Calculated properties

| formula | symmetry | system | functional | remark | result | expt. |
|---|---|---|---|---|---|---|
| B1 P1 | P6_3/mmc | - | GFN1-xTB (tight binding) | - | lowest optical phonon at the zone centre (negative if imaginary) -260.1 cm⁻¹ | - |
| S1 Se1 Zr1 | P-3m1 | - | LDA (VWN) | - | calculated band gap 0.0 eV | band gap 1.46 eV (single crystal, n-type, approximate) |
| rutile MgF2 | P4_2/mnm | (001) plane strained biaxially by +0.5% | PET-MAD-S 1.6+D3(BJ) (machine-learned potential) | - | energy relative to the unstrained cell 0.347 meV/atom; mean in-plane stress, positive in tension 1.023 GPa | - |
| GaAl2PAs2 | P3m1 | -1.5% uniaxial strain along [0001] | DFT-PBEsol | - | calculated band gap 1.2 eV | - |
| Ti3VO8 | Cmmm | -1.2% biaxial strain in the (001) plane | DFT-PBEsol | - | net magnetic moment 0.1 μB per atom | - |
| Cr1 Mo1 N2 | P-3m1 | P-3m1 atomic arrangement with 25% mixed pairs | DFT-PBE | doubtful: the cells may differ in a second way, such as a distortion that only some of them made, so their differences needn't come from the stated change | volume 9 Å³ per atom | - |
| MgZnO2 | P3m1 | +1.6% biaxial strain in the (0001) plane | DFT-PBE | - | strain normal to the (0001) plane -1.742 % | - |
| Hg2 Lu1 Mn1 | P4/mmm | (100) plane strained biaxially by +1% | DFT-PBEsol | - | net magnetic moment 0.0 μB per atom | - |
| TaGe | F-43m | - | DFT-r2SCAN | doubtful: the cell is unstable against strain in DFT | elastic constant C11 110.9 GPa; elastic constant C12 90.10 GPa; elastic constant C44 -7.37 GPa | - |
| Mo1 O6 Te1 | P4mm | - | MACE-MPA-0 (machine-learned potential) | - | volume 14 Å³ per atom | - |
| α-PbO2-type TiO2 | - | (100) plane strained biaxially by -0.75% | Buckingham (force field) | - | volume 10 Å³ per atom | unstrained TiO2 (P42/mnm): volume 10.39 Å³/atom (diffraction) |
| wurtzite InN | P6_3mc | (0001) plane strained biaxially by +1.5% | DFT-PBEsol | - | strain normal to the (0001) plane -1.225 % | - |